Calculations on Cd8S2Te5Se [P1] with Stillinger-Weber (force field) yield an average volume per atom of 30.7 Å3/atom. With r²SCAN, we obtain for monoclinic Ba1 O5 Si1 Zr1 [C2/c, #15] a maximum zone-centre vibrational frequency of the computational cell of 932.4 1/cm. With PBEsol, we obtain for hexagonal platinum boride Pt₂B₃ [P6₃/mmc, #194] (remark: without LO-TO splitting) a highest optical phonon frequency at Γ of 601 1/cm. Calculations on tetragonal Sr₂CaAg intermetallic [P4mm, #99] with PBEsol yield a room-temperature resistivity of 21.3 μΩ·cm. Calculations on Ag2CuPbTe4 [I-42m] with PBEsol yield an electronic DOS in a window of about ±0.2 eV centered on the Fermi energy of 0.518 states/eV per atom, a modulus of rigidity (Hill average) of 10.71 GPa, a Hill Young's modulus EH of 29.93 GPa, an elastic stiffness coefficient c11 of 57.11 GPa, an elastic stiffness coefficient c12 of 43.32 GPa and an elastic stiffness coefficient c13 of 45.29 GPa. Calculations on hexagonal ordered Zr₀.₅Ti₀.₅N [P6̄, #174] with r²SCAN yield an average volume per atom of 11.8 Å3/atom. Experiment gives GeO2 (P42/mnm) a highest zone-centre phonon of 873 cm⁻¹ (rutile-type, 300 K, micro-Raman spectroscopy). With rigid-ion Morse (force field), we obtain for rutile GeO₂ (remark: without LO-TO splitting) a highest optical phonon frequency at Γ of 974 1/cm. Calculations on monoclinic ordered Ge₀.₂₅Si₀.₇₅ [C2/m, #12] with MACE-MPA-0 (machine-learned potential) yield an average volume per atom of 21.1 Å3/atom. Calculations on tetragonal WPt₂Al intermetallic [P4/mmm, #123] with r²SCAN yield a lowest ω_opt(Γ) (< 0 if imaginary) of 77.61 1/cm. Calculations on tetragonal hafnium thorium fluoride HfThF₈ [I4̄m2, #119] with PBEsol (remark: without LO-TO splitting) yield a highest optical phonon frequency at Γ of 561 1/cm. With PBEsol, we obtain for orthorhombic Li3 P1 Se4 [Pmn2₁, #31] (at 3 GPa) (remark: without LO-TO splitting) a highest optical phonon frequency at Γ of 465 1/cm. Calculations on rhombohedral As2 Ga5 P2 Sb1 [R3m, #160] (at 1.5 GPa) with PBEsol yield a lowest ω_opt(Γ) (< 0 if imaginary) of 37.05 1/cm.